Computed values

| Crystal | Space group | System | experimental value | Theory | Remark | Computed E_gap [eV] |
|---|---|---|---|---|---|---|
| CdInAlS4 | - | sheet, two layers, parallel, S over S | - | HSE06@PBE | - | 1.9 |
| WS2 | #194 | - | band gap 1.35 eV (2H) | r²SCAN | - | 1.0 |
| Ba2TaSnO6 | #123 | 2 + 2 superlattice | - | r²SCAN | - | 0.0 |
| WSSe | - | sheet, two layers, parallel, S over W | - | PBE+D3(BJ) | - | 1.1 |
| Cu4CoNiSn2 | #38 | 1 + 1 superlattice | - | LDA | - | 0.0 |
| MgZnO2 | P-4m2 | 3 + 3 superlattice | Mg0.5Zn0.5O (alloy): band gap 4.5 eV (film) | PBEsol | - | 1.4 |
| MoTaSe4 | #187 | - | - | LDA | - | 0.0 |
| MgCdZn2O4 | #156 | 3 + 3 superlattice | - | PBEsol | - | 0.0 |
| CsSnClI2 | #47 | - | - | WC | - | 1.5 |
| PbBi2Te4 | - | sheet, two layers, parallel, Te over Te | - | r2SCAN+rVV10 | - | 1.2 |
| SnPbSeTe | #123 | - | - | PBEsol | - | 0.0 |
| LaYO3 | #156 | - | - | HSE06@PBE | - | 5.9 |
| PdNiTe2Se2 | P2 | 2 + 2 superlattice | - | PBE | - | 0.0 |
| GaSe | - | sheet, two layers, turned 180°, Se over Se | - | HSE06@PBE | - | 2.5 |
| TiTaMo | #74 | - | - | WC | - | 0.0 |
| Li2SrTaNbO7 | #123 | 2 + 2 superlattice | - | LDA | - | 1.4 |
| BiSbTe3 | - | sheet, two layers, parallel, Te over a deeper Te | - | PBEsol+D3(BJ) | - | 0.5 |
| SnS2 | - | sheet, two layers, turned 180°, S over Sn | - | PBE | - | 1.4 |
| GeSb2Se4 | - | sheet, two layers, turned 180°, Se over a deeper Se | - | HSE06 | doubtful: the step to a band edge, which was taken from another method's bands, may not hold here | 0.0 |
| wurtzite InSb | - | - | InSb (F-43m): band gap 0.16 eV | HSE06 | doubtful: the gap is so narrow that the bands may be crossed or inverted | 0.1 |
| VSnSe4 | #164 | - | - | RPBE | - | 0.0 |
| Sc2SeTe2 | - | sheet, two layers, turned 180°, Te over Se | - | HSE03 | - | 1.0 |
| WVSeSTe2 | #156 | 1 + 1 superlattice | - | vdW-DF-C09 | - | 0.0 |
| Be2YNbSiGe | P-3m1 | 2 + 2 superlattice | - | PBE | - | 0.0 |